Relaxed structures from a DFT study of vanadium (V, which isn't a vacancy) on W's site in WO3 (P21/c)

They can include metastable forms and reference structures, such as a clean host or a free molecule. Learned potentials proposed many of the starting structures, and made any amorphous part.

A periodic cell (O120VW39, charge +3), relaxed in r2SCAN with forces of up to 0.10 eV/Å left:
160
Lattice="5.0934 -10.3897 7.7434 -10.3788 -5.1948 -7.7494 5.4774 -10.3897 -7.7316" pbc="T T T"
V -3.972 -14.35 -13.251
O -0.987 -16.539 -11.574
O -3.831 -14.748 -11.57
O -6.261 -11.429 -11.578
O 0.045 -18.42 -9.917
O -2.555 -18.015 -9.94
W 1.571 -14.222 -9.95
O 0.033 -13.235 -9.909
O -2.591 -12.849 -9.941
W -3.744 -14.203 -9.76
O -5.259 -13.228 -9.85
O -2.2 -20.616 -9.462
O -2.208 -10.252 -9.464
O -7.499 -10.209 -9.482
W -1.038 -22.003 -9.383
W -1.03 -16.825 -9.406
O 0.478 -15.813 -9.419
O -2.221 -15.433 -9.445
W -6.344 -11.589 -9.403
W -1.021 -11.627 -9.411
O -4.813 -10.612 -9.429
O -4.832 -15.825 -9.332
O 1.552 -19.216 -7.772
O -3.728 -13.955 -7.8
O 1.542 -13.989 -7.773
O -3.723 -8.78 -7.775
O -1.14 -22.378 -7.665
O -1.107 -17.229 -7.698
O -6.406 -11.965 -7.686
O -1.098 -12.03 -7.704
O 4.141 -12.025 -7.658
O -6.396 -6.808 -7.69
O -7.969 -5.161 -6.161
W 1.482 -19.644 -6.07
O -2.688 -15.816 -6.065
O -0.085 -15.403 -6.08
O 5.233 -15.397 -6.057
W -3.818 -14.429 -6.075
W 1.45 -14.422 -6.077
O -2.66 -10.62 -6.062
W -3.7 -9.16 -6.066
W 1.447 -9.226 -6.072
O 2.619 -21.067 -6.034
O -0.052 -20.607 -6.047
O 2.609 -15.818 -6.039
O 2.602 -10.625 -6.03
O -0.086 -10.203 -6.023
O 5.182 -10.157 -6.041
O -5.322 -10.138 -6.021
O 0.421 -23.188 -5.636
W -1.29 -22.109 -5.562
O -2.281 -18.406 -5.556
O 0.407 -18.008 -5.562
O -2.3 -13.222 -5.57
O -4.884 -12.772 -5.605
O 0.389 -12.809 -5.559
O 5.64 -12.786 -5.573
O -2.267 -7.996 -5.558
O 2.999 -8.028 -5.553
O -7.647 -7.837 -5.608
O 0.412 -7.586 -5.567
O 3.009 -18.428 -5.545
W -1.099 -17.015 -5.536
W 4.122 -17.003 -5.529
O 2.969 -13.236 -5.492
W -1.136 -11.833 -5.519
W 4.092 -11.839 -5.5
W -6.309 -11.659 -5.546
O -4.882 -7.59 -5.535
W -6.355 -6.58 -5.542
W -1.088 -6.56 -5.535
O 3.115 -23.809 -5.438
O -3.91 -14.648 -3.996
O 4.069 -21.866 -3.859
O 1.416 -19.826 -3.921
O 1.379 -14.656 -3.921
O 6.697 -14.585 -3.926
O -3.834 -9.439 -3.919
O 1.414 -9.43 -3.911
O -3.872 -4.236 -3.926
O -1.192 -16.581 -3.834
O 4.09 -16.588 -3.826
O -1.224 -11.456 -3.803
O -6.415 -11.413 -3.815
O 4.102 -11.384 -3.804
O -1.161 -6.186 -3.828
W -3.93 -14.291 -2.293
W 1.379 -19.413 -2.215
W 6.665 -19.395 -2.201
O -0.157 -18.408 -2.16
O 5.139 -18.406 -2.175
O -2.765 -18.008 -2.197
O 2.538 -18.03 -2.185
O 7.834 -18.015 -2.174
W 1.37 -14.229 -2.218
W 6.661 -14.206 -2.215
O -0.169 -13.242 -2.15
O 2.524 -12.835 -2.216
W -3.901 -9.028 -2.21
W 1.378 -9.022 -2.205
O -0.153 -8.028 -2.153
O -2.742 -7.642 -2.185
O 2.528 -7.627 -2.177
W 1.352 -3.807 -2.205
O -0.166 -2.797 -2.152
O -2.75 -2.423 -2.189
O -5.418 -13.266 -2.057
O 5.132 -13.215 -2.14
O -2.8 -12.899 -2.068
O 5.577 -21.018 -1.721
O 8.176 -20.609 -1.676
W -1.237 -16.826 -1.659
W 4.059 -16.809 -1.656
O 0.262 -15.81 -1.674
O 5.573 -15.804 -1.683
O -2.448 -15.428 -1.673
O 2.874 -15.435 -1.703
O -4.992 -10.632 -1.684
O 0.265 -10.632 -1.664
O -2.407 -10.271 -1.692
O 2.864 -10.24 -1.678
W -1.227 -6.429 -1.65
O 0.283 -5.414 -1.678
O -2.403 -5.042 -1.704
O -4.987 -15.787 -1.592
W -1.229 -11.645 -1.646
W 4.027 -11.637 -1.629
O 1.343 -3.603 -0.052
O 6.604 -19.21 -0.036
O 1.387 -13.985 -0.045
O 6.649 -13.977 -0.031
O 1.363 -8.774 -0.026
O 3.997 -17.215 0.052
O -1.299 -12.053 0.085
O 3.921 -12.059 0.073
O -1.3 -6.834 0.057
O -2.649 -14.202 1.091
O -0.244 -15.371 1.645
O 5.017 -10.171 1.647
O 2.451 -15.794 1.708
O 5.04 -15.363 1.682
W 1.297 -14.394 1.657
W 6.505 -14.264 1.686
O 2.416 -10.599 1.725
W 1.419 -9.033 1.702
O 2.464 -5.345 1.75
W 1.255 -3.991 1.66
O 7.685 -15.785 1.777
O -0.228 -10.152 1.752
O 0.26 -12.767 2.139
O 5.489 -12.735 2.14
W -1.172 -11.641 2.138
W 3.878 -11.753 2.223
O 2.841 -7.966 2.152
O 0.208 -7.588 2.175
O 2.826 -13.209 2.251
O 6.465 -14.585 3.823
O 1.26 -9.406 3.82
O 3.935 -11.347 3.928
W 3.841 -11.618 6.117

A periodic cell (O120VW39, atomic moments summing to 0.8 μB), relaxed in r2SCAN with forces of up to 0.13 eV/Å left:
160
Lattice="5.0934 -10.3897 7.7434 -10.3788 -5.1948 -7.7494 5.4774 -10.3897 -7.7316" pbc="T T T"
V -3.627 -14.341 -13.895
O -0.991 -16.524 -11.551
O -3.681 -14.635 -11.643
O -6.241 -11.361 -11.571
W -3.726 -14.208 -9.971
W 1.557 -14.202 -9.952
O 0.033 -18.387 -9.921
O -2.562 -18.002 -9.944
O -5.256 -13.192 -9.917
O 0.037 -13.197 -9.913
O -2.559 -12.806 -9.939
O -7.506 -10.22 -9.458
W -1.055 -21.996 -9.401
O -2.229 -20.608 -9.443
W -1.05 -16.796 -9.389
O -4.824 -15.786 -9.388
O 0.468 -15.79 -9.396
O -2.22 -15.41 -9.412
W -6.323 -11.61 -9.408
W -1.063 -11.61 -9.4
O -4.817 -10.586 -9.4
O -2.223 -10.209 -9.427
O 1.528 -19.137 -7.785
O -3.751 -13.932 -7.772
O 1.533 -13.94 -7.786
O -3.752 -8.737 -7.791
O -1.132 -22.409 -7.695
O -1.123 -17.227 -7.686
O -6.416 -12.016 -7.699
O -1.128 -12.021 -7.69
O 4.15 -12.03 -7.687
O -6.409 -6.83 -7.701
O 2.638 -20.938 -6.05
O -0.033 -20.603 -6.079
W 1.456 -19.545 -6.08
O -0.033 -15.401 -6.08
O 5.249 -15.393 -6.075
W -3.826 -14.357 -6.079
W 1.46 -14.36 -6.082
O -2.609 -10.515 -6.051
O 2.727 -10.48 -6.052
O 5.365 -10.252 -6.083
O -5.31 -10.208 -6.089
O 0.009 -10.225 -6.08
W -3.83 -9.157 -6.087
W 1.46 -9.131 -6.08
O -7.914 -5.291 -6.079
O -2.633 -15.738 -6.047
O 2.658 -15.73 -6.047
O 0.344 -23.252 -5.585
O 0.354 -17.994 -5.557
O -4.926 -12.794 -5.555
O 0.355 -12.798 -5.555
O 5.627 -12.796 -5.557
O -7.674 -7.869 -5.555
O -4.959 -7.601 -5.564
O 0.334 -7.606 -5.563
O 2.93 -23.557 -5.549
W -1.106 -22.182 -5.532
O -2.336 -18.339 -5.525
O 2.954 -18.341 -5.53
W -1.161 -16.958 -5.526
W 4.137 -16.961 -5.524
O -2.333 -13.14 -5.524
O 2.943 -13.12 -5.524
W -6.441 -11.775 -5.535
W -1.154 -11.765 -5.528
W 4.125 -11.746 -5.518
O -2.358 -7.921 -5.524
O 2.931 -7.924 -5.525
W -6.438 -6.525 -5.53
W -1.17 -6.55 -5.528
O 1.407 -19.822 -3.918
O -3.884 -14.63 -3.911
O 1.404 -14.627 -3.921
O 6.687 -14.607 -3.915
O -3.883 -9.429 -3.927
O 1.41 -9.428 -3.918
O -3.887 -4.237 -3.925
O 4.071 -21.756 -3.821
O -1.181 -16.533 -3.822
O 4.101 -16.538 -3.82
O -6.469 -11.354 -3.829
O -1.187 -11.343 -3.823
O 4.1 -11.338 -3.81
O -1.186 -6.137 -3.823
W 1.369 -19.394 -2.214
W 6.648 -19.403 -2.213
O -0.155 -18.386 -2.186
O 5.129 -18.386 -2.178
O -2.752 -18.005 -2.219
O 2.533 -18.003 -2.213
O 7.817 -18.013 -2.199
W -3.922 -14.208 -2.207
W 1.365 -14.198 -2.218
W 6.65 -14.194 -2.206
O -5.443 -13.199 -2.171
O -0.161 -13.195 -2.188
O 5.126 -13.19 -2.17
O -2.76 -12.815 -2.199
O 2.529 -12.81 -2.21
W -3.923 -9.005 -2.223
W 1.367 -9.002 -2.213
O -0.16 -7.997 -2.189
O -2.754 -7.619 -2.212
O 2.53 -7.614 -2.205
W 1.373 -3.814 -2.219
O -0.154 -2.807 -2.179
O -2.752 -2.425 -2.219
O 5.551 -20.983 -1.671
O 8.153 -20.611 -1.683
W -1.24 -16.798 -1.659
W 4.042 -16.797 -1.655
O -5.013 -15.791 -1.66
O 0.272 -15.784 -1.662
O 5.554 -15.783 -1.662
O -2.416 -15.411 -1.685
O 2.866 -15.411 -1.689
W -1.245 -11.603 -1.661
O -5.019 -10.592 -1.678
O 0.267 -10.594 -1.673
O -2.422 -10.219 -1.692
O 2.865 -10.217 -1.684
W -1.241 -6.41 -1.658
O 0.273 -5.4 -1.666
O -2.416 -5.024 -1.69
W 4.043 -11.6 -1.648
O 1.338 -13.931 -0.051
O 1.326 -8.757 -0.053
O 1.339 -3.557 -0.057
O 6.622 -19.128 -0.045
O 3.961 -17.22 0.049
O -3.947 -13.948 -0.022
O 6.632 -13.949 -0.043
O -1.319 -12.025 0.043
O -1.317 -6.833 0.046
O 3.956 -12.031 0.054
W 1.263 -3.962 1.65
O 2.444 -15.728 1.686
O 7.75 -15.738 1.695
O -0.246 -15.382 1.658
O 5.048 -15.395 1.664
W 6.569 -14.382 1.661
W 1.272 -14.325 1.657
O 2.453 -10.546 1.691
O -0.244 -10.207 1.661
O 5.051 -10.199 1.667
W 1.247 -9.19 1.651
O 2.478 -5.309 1.701
O 2.752 -13.14 2.215
O 0.149 -12.8 2.168
O 5.444 -12.797 2.183
W -1.397 -11.796 2.204
W 3.954 -11.762 2.217
O 2.754 -7.939 2.2
O 0.166 -7.597 2.181
O 6.493 -14.625 3.819
O 1.213 -9.427 3.813
O 3.916 -11.344 3.922
W 3.851 -11.61 6.085

A periodic cell (O120VW39, charge +2, atomic moments summing to 0.8 μB), relaxed in r2SCAN:
160
Lattice="5.0934 -10.3897 7.7434 -10.3788 -5.1948 -7.7494 5.4774 -10.3897 -7.7316" pbc="T T T"
V -3.598 -14.648 -13.362
O -1.023 -16.563 -11.559
O -3.666 -14.765 -11.589
O -6.261 -11.402 -11.625
O 0.021 -18.408 -9.911
O -2.589 -17.999 -9.92
W 1.533 -14.202 -9.94
O -5.255 -13.216 -9.935
O 0.014 -13.2 -9.91
O -2.59 -12.828 -9.949
W -3.741 -14.193 -9.829
O -2.232 -20.595 -9.471
O -7.52 -10.207 -9.51
W -1.076 -21.979 -9.409
W -1.056 -16.815 -9.387
O -4.852 -15.799 -9.368
O 0.459 -15.798 -9.417
O -2.225 -15.421 -9.391
W -6.365 -11.59 -9.434
W -1.049 -11.584 -9.407
O -4.838 -10.602 -9.444
O -2.241 -10.218 -9.438
O 1.522 -19.176 -7.766
O 1.492 -13.956 -7.77
O -3.763 -13.937 -7.832
O -3.785 -8.778 -7.785
O -1.211 -22.336 -7.677
O -1.112 -17.229 -7.681
O -6.435 -11.991 -7.727
O -1.13 -12.015 -7.702
O 4.149 -11.987 -7.661
O -6.404 -6.83 -7.684
O 0.954 -23.573 -6.875
O -0.073 -20.601 -6.07
W 1.461 -19.594 -6.063
O -2.697 -15.779 -6.082
O -0.094 -15.385 -6.057
O 5.205 -15.378 -6.054
W -3.856 -14.392 -6.112
W 1.393 -14.35 -6.065
O -2.674 -10.593 -6.06
O -5.362 -10.182 -6.054
W -3.84 -9.202 -6.081
W 1.447 -9.189 -6.073
O -7.965 -5.413 -6.106
O -5.371 -4.996 -6.063
O 2.606 -20.996 -6.023
O 2.586 -15.766 -6.036
O 2.638 -10.569 -6.037
O -0.067 -10.194 -6.039
O 5.295 -10.192 -5.982
O 0.432 -23.196 -5.72
W -1.421 -21.98 -5.616
O -2.336 -18.388 -5.565
O -2.314 -13.198 -5.577
O -4.903 -12.773 -5.624
O 5.649 -12.789 -5.561
O -7.586 -7.987 -5.555
O 3.005 -7.99 -5.569
O 0.393 -7.565 -5.57
O 2.986 -23.641 -5.452
O 2.965 -18.372 -5.541
O 0.354 -17.991 -5.544
W -1.167 -17 -5.528
W 4.048 -16.916 -5.526
O 2.965 -13.19 -5.525
O 0.368 -12.772 -5.548
W -6.453 -11.802 -5.543
W -1.188 -11.786 -5.526
W 4.111 -11.801 -5.508
O -2.297 -8.002 -5.549
O -4.88 -7.586 -5.532
W -6.407 -6.617 -5.525
W -1.161 -6.601 -5.528
O -3.919 -14.633 -4.003
O 1.389 -19.802 -3.913
O 1.378 -14.622 -3.911
O 6.662 -14.592 -3.911
O -3.874 -9.435 -3.918
O 1.395 -9.416 -3.92
O -3.895 -4.22 -3.914
O 4.079 -21.772 -3.806
O -1.258 -16.559 -3.827
O 4.043 -16.536 -3.817
O -6.46 -11.431 -3.82
O -1.262 -11.411 -3.812
O 4.082 -11.364 -3.805
O -1.207 -6.181 -3.822
W -3.952 -14.269 -2.304
W 1.34 -19.388 -2.204
W 6.626 -19.376 -2.203
O -0.188 -18.381 -2.17
O 5.104 -18.377 -2.17
O -2.792 -17.994 -2.177
O 2.507 -18.004 -2.176
O 7.804 -18.002 -2.185
W 1.34 -14.201 -2.205
W 6.615 -14.185 -2.205
O -0.194 -13.207 -2.166
O 5.091 -13.19 -2.159
O 2.493 -12.807 -2.198
W -3.924 -9.015 -2.213
W 1.342 -9.002 -2.214
O -0.178 -8 -2.18
O -2.771 -7.622 -2.187
O 2.513 -7.618 -2.209
W 1.318 -3.794 -2.205
O -0.191 -2.777 -2.152
O -2.775 -2.407 -2.171
O -5.437 -13.24 -2.065
O -2.815 -12.877 -2.091
O 5.557 -20.981 -1.669
O 8.139 -20.587 -1.664
O 0.222 -15.785 -1.681
O 5.537 -15.783 -1.674
O 2.84 -15.41 -1.679
O -5.03 -10.61 -1.678
O 0.235 -10.606 -1.681
O -2.444 -10.245 -1.685
O 2.836 -10.212 -1.677
W -1.261 -6.405 -1.66
O 0.262 -5.395 -1.687
O -2.425 -5.014 -1.691
W -1.278 -16.805 -1.645
W 4.02 -16.79 -1.643
O -5.02 -15.765 -1.628
O -2.487 -15.405 -1.625
W -1.262 -11.624 -1.635
W 4.003 -11.602 -1.637
O 6.595 -19.166 -0.037
O 1.323 -13.972 -0.038
O 6.567 -13.938 -0.035
O 1.273 -8.747 -0.047
O -1.326 -6.814 0.047
O 1.332 -3.595 -0.044
O 3.964 -17.2 0.063
O -1.328 -12.03 0.077
O 3.899 -12.018 0.067
O 4.997 -10.155 1.635
O 2.411 -15.779 1.71
O 4.973 -15.325 1.691
W 1.245 -14.389 1.667
W 6.351 -14.16 1.693
O 2.362 -10.554 1.718
O -0.287 -10.175 1.686
W 1.125 -9.082 1.669
O 2.421 -5.386 1.726
W 1.252 -3.992 1.666
O 7.573 -15.74 1.789
O 5.429 -12.66 2.146
O 2.776 -13.176 2.238
O 0.194 -12.778 2.175
W -1.387 -11.861 2.227
W 3.748 -11.663 2.21
O 2.78 -7.996 2.172
O 0.161 -7.54 2.18
O 6.423 -14.539 3.816
O 1.192 -9.396 3.822
O 3.855 -11.302 3.925
W 3.807 -11.593 6.108

A periodic cell (O48VW15, charge +3), relaxed in r2SCAN with forces of up to 0.44 eV/Å left:
64
Lattice="0 -10.3897 0 10.5708 0 0.0118 5.0934 -5.1948 7.7434" pbc="T T T"
O 9.147 -1.568 0.026
O 9.365 -6.861 0.057
O 3.998 -1.573 0.087
O 6.694 -3.427 0.184
O 10.266 -10.057 1.572
W 6.478 -9.112 1.645
V 11.514 -8.964 1.609
O 7.694 -5.418 1.643
W 1.196 -3.898 1.638
O 7.671 -10.562 1.738
O 4.978 -10.199 1.68
O 2.417 -5.32 1.723
O 5.021 -4.969 1.727
O 10.299 -4.977 1.705
O 2.329 -10.475 1.979
O 5.411 -7.571 2.035
O 10.762 -2.285 2.029
O 2.721 -8.024 2.085
O 8.062 -7.973 2.142
W 3.782 -6.608 2.142
W 6.516 -4.126 2.14
O 2.803 -2.731 2.118
W 4.072 -11.835 2.239
W 9.117 -11.775 2.16
W 9.162 -6.539 2.204
O 10.771 -7.551 2.271
O 8.122 -2.846 2.31
O 5.572 -2.398 2.333
O 12.306 -10.047 3.076
O 6.432 -9.312 3.786
O 11.737 -4.093 3.781
O 3.906 -11.392 3.926
O 9.232 -11.324 3.86
O 3.839 -6.27 3.871
O 9.126 -6.197 3.914
O 6.53 -4.37 3.911
O 4.952 -13.222 5.54
O 7.609 -12.783 5.499
W 6.412 -8.962 5.507
O 12.832 -7.652 5.522
W 11.707 -3.764 5.504
O 10.177 -13.152 5.573
O 12.885 -12.778 5.588
O 4.87 -7.985 5.584
O 7.594 -7.577 5.578
O 10.247 -8.05 5.657
W 6.616 -14.233 5.82
O 7.932 -10.184 5.932
O 13.161 -5.037 5.937
W 9.142 -11.529 6.001
O 5.338 -10.573 6.011
O 10.673 -10.519 5.967
W 14.381 -6.385 6.044
O 10.586 -5.376 5.997
W 14.534 -11.752 6.072
O 13.232 -10.231 6.135
W 9.235 -6.568 6.083
O 5.291 -5.374 6.072
O 7.946 -5.033 6.063
W 11.888 -9.01 6.218
O 11.679 -14.015 7.667
O 6.402 -13.877 7.661
O 9.031 -11.883 7.72
O 6.398 -8.8 7.657

A periodic cell (O48VW15, charge +3), relaxed in r2SCAN with forces of up to 0.68 eV/Å left:
64
Lattice="0 -10.3897 0 10.5708 0 0.0118 5.0934 -5.1948 7.7434" pbc="T T T"
O 4.015 -6.829 0.013
O 4.083 -1.575 0.009
O 9.327 -1.649 0.064
O 6.496 -3.348 0.185
O 2.403 -10.579 1.314
V 1.256 -9.332 1.397
O 10.39 -10.186 1.634
W 6.608 -9.214 1.619
O 2.492 -5.394 1.635
O 7.525 -5.335 1.611
W 1.286 -4.045 1.629
O 7.759 -10.612 1.661
O 5.058 -10.173 1.681
O 10.413 -5.233 1.722
O 4.963 -4.931 1.804
O 8.224 -8.012 2.031
W 3.782 -11.643 2.104
O 2.663 -8.049 2.075
O 5.457 -7.595 2.099
W 8.89 -6.332 2.087
W 6.307 -3.815 2.102
O 2.771 -2.75 2.056
O 10.74 -2.487 2.132
W 9.236 -11.836 2.193
W 3.901 -6.672 2.163
O 8.064 -2.813 2.276
O 5.398 -2.279 2.378
O 11.473 -8.442 3.205
O 3.62 -11.203 3.787
O 6.614 -9.346 3.754
O 9.002 -6.136 3.827
O 11.878 -4.227 3.773
O 9.27 -11.359 3.891
O 3.836 -6.311 3.876
O 6.512 -4.255 3.881
O 11.707 -9.428 3.998
O 4.891 -13.107 5.427
O 12.872 -12.75 5.529
W 6.641 -9.119 5.496
W 11.939 -3.94 5.506
O 10.242 -13.191 5.554
O 7.586 -12.758 5.562
O 4.932 -8.019 5.563
O 10.177 -7.977 5.58
O 7.579 -7.562 5.601
W 6.376 -14.072 5.686
O 12.834 -7.529 5.706
O 5.291 -10.561 5.869
O 10.603 -5.357 5.913
W 9.298 -11.745 6.022
W 14.314 -11.503 6.014
O 7.984 -10.221 5.954
W 9.065 -6.318 6.049
O 13.295 -5.013 5.97
O 10.657 -10.528 6.138
O 13.165 -10.096 6.071
W 4.003 -6.571 6.064
O 5.342 -5.351 6.059
O 7.915 -4.94 6.129
W 11.656 -8.804 6.16
O 6.211 -13.786 7.627
O 11.731 -14.031 7.65
O 14.356 -11.909 7.726
O 6.362 -8.892 7.659

A periodic cell (O48VW15, charge +3), relaxed in HSE06 with forces of up to 0.15 eV/Å left:
64
Lattice="0 -10.3897 0 10.5708 0 0.0118 5.0934 -5.1948 7.7434" pbc="T T T"
O 4.017 -1.52 0.049
O 9.115 -1.5 0.045
O 3.769 -6.777 0.06
O 2.612 -8.935 1.127
O 2.386 -10.22 1.637
W 6.528 -9.155 1.633
O 7.722 -5.354 1.631
O 5.043 -4.961 1.634
W 1.235 -3.951 1.63
O 5.025 -10.179 1.705
O 10.276 -10.143 1.696
O 10.333 -5.007 1.703
W 6.594 -3.98 1.664
O 7.708 -10.526 1.796
O 2.448 -5.307 1.789
O 10.8 -7.598 2.048
O 5.469 -7.523 1.988
O 2.67 -2.586 2.038
O 10.648 -2.371 2.029
O 8.073 -7.938 2.08
W 4.006 -6.462 2.119
W 4 -11.77 2.175
W 9.145 -11.791 2.217
W 9.214 -6.565 2.151
O 7.99 -2.791 2.224
O 5.425 -2.437 2.185
V 11.458 -9.193 2.271
O 2.876 -8.138 2.29
O 6.475 -4.341 3.714
O 6.414 -9.239 3.783
O 3.927 -6.262 3.837
O 11.706 -4.04 3.78
O 3.865 -11.425 3.878
O 9.198 -11.433 3.912
O 11.522 -9.492 3.917
O 9.168 -6.25 3.851
W 6.568 -3.974 5.399
O 7.584 -12.912 5.549
W 6.407 -8.945 5.498
O 12.89 -7.671 5.535
W 11.69 -3.755 5.496
O 10.199 -13.123 5.649
O 12.923 -12.834 5.585
O 4.905 -7.917 5.642
O 7.615 -7.624 5.591
O 5.016 -13.227 5.684
O 10.215 -7.992 5.656
W 11.849 -9.075 5.761
O 5.241 -10.529 5.948
O 7.814 -10.286 5.912
O 13.142 -5.076 5.88
W 3.963 -11.77 6.02
O 13.127 -10.289 5.951
O 10.546 -5.334 5.952
O 7.852 -5.09 6.003
W 9.054 -11.58 6.096
W 9.215 -6.524 6.064
W 14.387 -6.356 6.093
O 5.276 -5.289 6.114
O 10.49 -10.53 6.195
O 11.712 -14.077 7.667
O 6.406 -8.866 7.664
O 11.738 -8.72 7.693
O 14.379 -11.942 7.753

A periodic cell (O48VW15, charge +2, net moment 1 μB), relaxed in HSE06 with forces of up to 0.43 eV/Å left:
64
Lattice="0 -10.3897 0 10.5708 0 0.0118 5.0934 -5.1948 7.7434" pbc="T T T"
O 3.994 -1.58 0.009
O 9.242 -1.545 0.037
O 3.917 -6.795 0.066
O 9.244 -6.771 0.055
O 0.791 -8.01 0.881
O 2.451 -10.516 1.601
W 6.576 -9.195 1.649
O 5.03 -4.976 1.633
W 6.371 -3.855 1.631
O 5.079 -10.214 1.685
O 7.632 -5.328 1.699
O 10.369 -5.084 1.669
W 1.285 -4.03 1.651
O 7.802 -10.546 1.774
O 10.47 -10.246 1.791
O 2.486 -5.376 1.8
O 10.812 -7.663 2.015
V 11.848 -9.449 2.148
O 8.107 -7.958 2.131
O 5.503 -7.597 2.061
W 8.984 -6.396 2.116
O 8.038 -2.827 2.142
O 2.773 -2.729 2.135
O 10.727 -2.46 2.069
O 5.455 -2.338 2.133
W 3.878 -11.716 2.179
W 3.918 -6.693 2.231
W 9.193 -1.476 2.203
O 2.805 -8.033 2.317
O 6.449 -4.21 3.718
O 6.478 -9.356 3.809
O 9.175 -6.188 3.834
O 11.752 -4.163 3.812
O 9.214 -11.517 3.907
O 3.855 -11.37 3.876
O 11.814 -9.535 3.891
O 4.029 -6.236 3.924
W 6.45 -3.852 5.403
W 6.499 -9.025 5.514
O 10.271 -7.969 5.544
O 7.683 -7.672 5.546
W 11.771 -3.822 5.518
O 4.986 -13.195 5.627
O 7.62 -12.924 5.63
O 12.955 -12.861 5.552
W 11.756 -8.978 5.645
O 12.954 -7.681 5.556
O 10.258 -13.187 5.65
O 5.001 -7.966 5.655
O 7.898 -10.328 5.942
O 13.22 -5.106 5.936
O 5.295 -10.568 6.003
O 10.589 -5.373 5.994
O 7.875 -5.067 6.017
W 9.153 -11.642 6.105
W 14.413 -11.609 6.086
O 10.577 -10.555 6.097
O 13.185 -10.281 6.064
W 9.118 -6.396 6.056
W 14.486 -6.398 6.079
O 5.364 -5.299 6.146
O 11.774 -14.082 7.683
O 6.498 -8.896 7.692
O 11.674 -8.735 7.654

A periodic cell (O48VW15, charge +1), relaxed in HSE06 with forces of up to 0.41 eV/Å left:
64
Lattice="0 -10.3897 0 10.5708 0 0.0118 5.0934 -5.1948 7.7434" pbc="T T T"
O 9.232 -6.78 0.02
O 9.236 -1.556 0.037
O 3.932 -6.796 0.078
O 0.836 -8.091 0.789
O 2.431 -10.464 1.608
W 6.565 -9.192 1.644
O 10.376 -5.053 1.637
O 5.086 -5.011 1.631
W 1.285 -4.029 1.642
W 6.435 -3.891 1.62
O 5.07 -10.211 1.665
O 7.724 -5.337 1.728
O 7.778 -10.549 1.773
O 10.408 -10.272 1.806
O 2.505 -5.354 1.8
V 11.77 -9.366 2.017
O 10.874 -7.575 2.012
O 8.093 -7.976 2.133
O 5.516 -7.601 2.086
W 9.08 -6.485 2.112
O 2.737 -2.704 2.138
O 10.709 -2.465 2.098
O 5.413 -2.377 2.08
W 9.203 -11.843 2.227
W 3.868 -11.711 2.155
O 8.024 -2.799 2.152
W 3.93 -6.677 2.253
O 2.849 -8.018 2.366
O 6.452 -4.2 3.737
O 6.468 -9.375 3.815
O 9.258 -6.251 3.829
O 11.743 -4.177 3.815
O 9.186 -11.515 3.934
O 3.868 -11.364 3.857
O 11.735 -9.422 3.859
O 4.047 -6.196 3.948
W 6.437 -3.85 5.416
O 12.936 -12.856 5.532
W 6.495 -9.022 5.517
O 7.68 -7.672 5.521
O 12.955 -7.668 5.55
W 11.759 -3.82 5.518
O 4.962 -13.188 5.583
O 10.241 -13.194 5.647
W 11.759 -8.984 5.584
O 10.255 -7.976 5.604
O 7.605 -12.921 5.668
O 5.001 -7.959 5.652
O 5.292 -10.564 6.005
O 7.895 -10.322 5.965
O 13.18 -10.283 6.008
W 9.128 -6.408 6.045
O 10.593 -5.375 6.01
O 7.882 -5.079 5.963
O 13.216 -5.092 5.951
W 9.147 -11.638 6.118
W 14.414 -11.611 6.056
O 10.577 -10.562 6.081
W 14.47 -6.395 6.082
O 5.36 -5.291 6.168
O 11.765 -14.064 7.678
O 6.505 -8.872 7.683
O 11.718 -8.776 7.653
O 9.039 -6.755 7.747

A periodic cell (O48VW15, charge -1), relaxed in HSE06 with forces of up to 0.20 eV/Å left:
64
Lattice="0 -10.3897 0 10.5708 0 0.0118 5.0934 -5.1948 7.7434" pbc="T T T"
O 1.297 -8.891 0.038
O 9.272 -1.575 0.045
O 3.992 -6.776 0.051
O 9.164 -6.7 0.051
O 3.892 -1.526 0.058
V 11.632 -9.067 1.638
O 7.799 -10.498 1.737
O 5.103 -10.242 1.711
O 10.393 -10.209 1.714
W 6.557 -9.181 1.672
O 2.493 -5.334 1.722
O 5.088 -5.062 1.737
O 10.389 -5.019 1.731
W 1.292 -3.988 1.664
W 6.423 -3.878 1.695
O 2.449 -10.488 1.865
O 7.779 -5.281 1.875
O 10.672 -7.608 2.036
O 2.715 -7.949 2.138
O 5.408 -2.411 2.062
W 9.242 -11.781 2.217
W 3.752 -11.635 2.199
O 8.012 -7.928 2.195
O 5.43 -7.647 2.158
W 3.891 -6.658 2.213
W 9.131 -6.511 2.218
O 2.748 -2.759 2.185
O 8.045 -2.713 2.156
O 10.742 -2.412 2.154
O 3.934 -11.434 3.933
O 9.187 -11.426 3.93
O 6.491 -9.399 3.851
O 11.694 -9.3 3.862
O 3.87 -6.26 3.925
O 9.242 -6.247 3.946
O 11.776 -4.197 3.856
O 6.441 -4.102 3.866
W 6.459 -9.006 5.548
W 11.736 -9.008 5.549
O 10.214 -13.202 5.614
O 12.899 -12.831 5.58
O 4.931 -8.011 5.611
O 7.611 -7.634 5.574
O 12.893 -7.624 5.619
W 6.453 -3.822 5.575
W 11.745 -3.81 5.555
O 4.924 -13.198 5.714
O 7.607 -12.833 5.651
O 10.191 -7.998 5.707
O 13.207 -10.245 5.946
O 10.613 -10.591 6.033
O 7.931 -10.256 6.02
O 5.321 -5.395 6.013
O 7.913 -5.059 5.971
O 13.21 -5.055 6.026
W 9.136 -11.613 6.089
W 14.419 -11.6 6.086
O 5.328 -10.577 6.063
W 9.142 -6.421 6.091
W 14.406 -6.423 6.078
O 10.607 -5.378 6.076
O 11.711 -14.005 7.708
O 11.716 -8.868 7.719
O 6.437 -8.814 7.7
